crystal & space group & case & method & remark & volume [A^3/atom] & experiment \\
\hline
AlZn$_{3}$ & R$\bar{3}$m & - & r2SCAN-L & - & 15.1 & - \\
SrPtGe$_{3}$ & I4mm & - & r²SCAN & - & 20.6 & - \\
Fr$_{4}$CuBr$_{3}$ & Cmmm & - & r²SCAN & - & 52.1 & - \\
Ba10LaMg & I4/mmm & - & MACE-MPA-0 (machine-learned potential) & doubtful: it relaxed to a cell whose proportions differ from the given one's by over 8% & 56.2 & - \\
VNb2 & Cmmm & - & HSE & - & 16.3 & - \\
4H-SnS$_{2}$ & - & at 4.5 gigapascals & CHGNet 0.3.0+D3(BJ) (machine-learned potential) & - & 20.6 & - \\
HfTaNi6 & P-6m2 & - & GGA-PBEsol & - & 12.1 & - \\
CdSiN$_{2}$ & I$\bar{4}$2d & at 20 gigapascals & DFT-LDA & - & 10.5 & - \\
Ti6GeSi2 & P-62m & - & r²SCAN & - & 15.9 & - \\
Hg$_{3}$SSe$_{2}$ & Cmc2$_{1}$ & - & r²SCAN & - & 28.4 & - \\
Mo$_{2}$OF$_{8}$ & C2/m & - & rVV10 & - & 15.3 & - \\
BaAgPSe$_{3}$ & P2$_{1}$/m & - & r²SCAN & - & 25.3 & - \\
Ba$_{2}$HgGe & Fm$\bar{3}$m & - & PET-OMAD-S (machine-learned potential) & - & 32.8 & - \\
Ir & I4/mmm & - & HSE & - & 14.5 & Ir (Fm-3m): volume = 14.15 Å³/atom (diffraction) \\
rhombohedral ZnIn$_{2}$S$_{4}$ & - & - & r2SCAN+D3(BJ) & - & 22.7 & volume = 22.65 Å³/atom (diffraction) \\
TiGeO$_{4}$ & I$\bar{4}$m2 & -1% isotropic strain within the (001) plane & PET-OMat-S (machine-learned potential) & - & 11.3 & - \\
BaMgBiF & P4/nmm & +2% isotropic strain within the (001) plane & r²SCAN & - & 27.4 & - \\
Rb$_{2}$Cu$_{2}$HfS$_{4}$ & C222 & - & LDA+U & - & 22.4 & - \\
Rb$_{2}$ClBr & P4/mmm & - & r2SCANh & - & 38.9 & - \\
HgPb2I4 & C2/m & - & GGA-PBEsol & - & 46.9 & - \\
Mo$_{6}$RuCu & Pm$\bar{3}$ & - & MACE-MPA-0 (machine-learned potential) & - & 15.1 & - \\
SrPt2Zn3 & P6/mmm & - & TM & - & 18.0 & - \\
La$_{2}$Al$_{2}$S & C2/m & - & HISS & - & 25.5 & - \\
Ta$_{4}$Mo & R$\bar{3}$m & - & DFT-LDA & - & 16.7 & - \\
Sr4N2Se & Cmcm & - & GGA-PBEsol & - & 23.4 & - \\
Rb$_{4}$HCl$_{3}$ & Cmmm & at 6 gigapascals & PET-MAD-S 1.6+D3(BJ) (machine-learned potential) & - & 26.8 & - \\
Sn$_{2}$Se$_{2}$S & Pm & - & rVV10 & - & 26.1 & - \\
Fe$_{2}$Ni & Fd$\bar{3}$m & - & r²SCAN & doubtful & 12.0 & - \\
LaPt$_{3}$Al$_{2}$ & P6/mmm & - & r²SCAN & - & 18.1 & - \\
LaRu2SiP & I4mm & - & AM05 & - & 16.8 & - \\
WNb$_{5}$ & C2/m & - & GGA-PBEsol & - & 17.1 & - \\
B19 TiAu & Pmma & -2% isotropic strain within the (100) plane & HSE & - & 16.5 & unstrained TiAu (Pm-3m): volume = 17.23 Å³/atom (diffraction) \\